Calculated properties

Mo2S3Se, sheet, +1.5% uniaxial strain along a shortest lattice vector / GGA-PBEsol (remark: doubtful) / ionization energy 5.61 eV
Pb₂ZrTiO₆ (P4mm) / HSE06 hybrid DFT / calculated E_gap 3.51 eV
Pb₃HfTi₂O₉ (Cm) / GGA-PBEsol / ΔHf -2.49 eV atom⁻¹
rutile TiO₂ (P4₂/mnm), applied [100]–[001] shear of +1.5% / GGA-PBEsol / calculated min. direct gap 1.861 eV; vs lab value: unstrained TiO2 (rutile, P42/mnm): smallest direct gap = 3.2 eV
rock-salt NaBr, (001)-plane biaxial strain: +1.5% / PET-OMat-S (machine-learned potential) / strain energy per atom 1.564 meV per atom / average of the two in-plane principal stresses (tension taken as positive) 0.574 GPa
beta-Li₂SO₄ (P2₁/c), ε_[010] = -0.75%, uniaxial / GGA-PBEsol / atomic volume 11.8 Å³/atom; vs lab value: unstrained Li2SO4 (P21/c): volume = 11.70 Å³/atom (diffraction)
HfVS₂Se₂, nanosheet / AM05 / average DOS within approximately ±0.2 eV of the Fermi level 0.479 states/eV per atom / spin polarisation in the vicinity of the Fermi level 74.99 % / maximum atom-resolved spin moment 1.043 μ_B
KLaHf₂O₆ (Amm2), at 8 GPa / GGA-PBEsol / atomic volume 13.0 Å³/atom
beta′-AgZn, (001)-plane biaxial strain: -2.25% / WC / atomic volume 15.1 Å³/atom; vs lab value: unstrained AgZn (Pm-3m): volume = 15.72 Å³/atom (diffraction)
TaSTe (P6̄m2) / r2SCAN+D3(BJ) / average DOS within approximately ±0.2 eV of the Fermi level 1.009 states/eV per atom
La₃Si₂F (P4̄m2) / GGA-PBE / ΔHf -1.19 eV atom⁻¹
Ga₃SeS₂ (C2/m), (010)-plane biaxial strain: -0.8% / DFT-LDA / electron effective mass 0.14 mₑ
MnP-type MoAs (Pnma) / GGA-PBE / atomic volume 16.5 Å³/atom
NbWS₂Se₂ (P3m1) / PBE+D3(BJ) / average DOS within approximately ±0.2 eV of the Fermi level 0.461 states/eV per atom / isotropic shear modulus μ (Hill approximation) 37.09 GPa / VRH Young's modulus 91.82 GPa / C11 192.3 GPa / C12 49.76 GPa / C13 10.75 GPa
InGa₂P₃ (I4̄m2) / GGA-PBEsol / atomic volume 21.8 Å³/atom
α-NiS (P6₃/mmc), (0001)-plane biaxial strain: -2.4% / GGA-PBEsol / average DOS within approximately ±0.2 eV of the Fermi level 0.592 states/eV per atom / ⟨vF⟩ 3.557 10⁵ m/s / strain energy per atom 11.65 meV per atom / average of the two in-plane principal stresses (tension taken as positive) -5.950 GPa
SnSi₄C₂Ge₃ (Cm) / GGA-PBEsol / atomic volume 17.4 Å³/atom
Ta3Mo (P2/m) / EAM (force field) / atomic volume 17.3 Å³/atom
TiAl (P4/nmm), ε_[100] = -1%, uniaxial / r2SCAN meta-GGA / atomic volume 16.2 Å³/atom
CdSiO₃ (C2/m) / vdW-DF (remark: doubtful: it includes the strain energy of another functional's geometry) / ΔHf -2.01 eV atom⁻¹; vs lab value: CdSiO3 (phase not stated): formation enthalpy = -1189 kJ/mol (298 K)
RuAl₂Co (Fm3̄m) / r2SCAN meta-GGA (remark: doubtful) / average DOS within approximately ±0.2 eV of the Fermi level 0.365 states/eV per atom
CrAl₂N₃ (Pmmn), lattice fixed to that of TiAl₂N₃ / GGA-PBE / maximum atom-resolved spin moment 2.886 μ_B
VWO₅ (Amm2) / r2SCAN meta-GGA / net magnetization 0.13 μB per atom
Pb₃HgVP₄ (P4̄3m), at 8 GPa / GGA-PBEsol (remark: doubtful) / average DOS within approximately ±0.2 eV of the Fermi level 0.493 states/eV per atom
Y3Ag4 (R-3) / PET-OMat-S (machine-learned potential) / ΔHf -0.33 eV atom⁻¹
PtPb4C4Sn (P3m1) / r2SCAN meta-GGA / atomic volume 19.6 Å³/atom
Ge₃Si₃N₈ (R3), (0001)-plane biaxial strain: -3.6% / GGA-PBEsol / atomic volume 10.0 Å³/atom
SnSi₁₁ (R3), under biaxial strain of +4.5% in the (0001) plane, other dimensions fixed / HSE06 hybrid DFT / calculated E_gap 0.83 eV
Sn₂GeSiO₈ (Cmm2) / GGA-PBEsol / ΔHf -1.94 eV atom⁻¹
LiTaTeO₆ (Imma) / GGA-PBEsol / calculated E_gap 2.32 eV
Cs₂Cu₃FeO₄ (Ibam) / PBE+U / net magnetization 0.50 μB per atom
TiSiCSn (Pmn2₁) / GGA-PBEsol / atomic volume 15.2 Å³/atom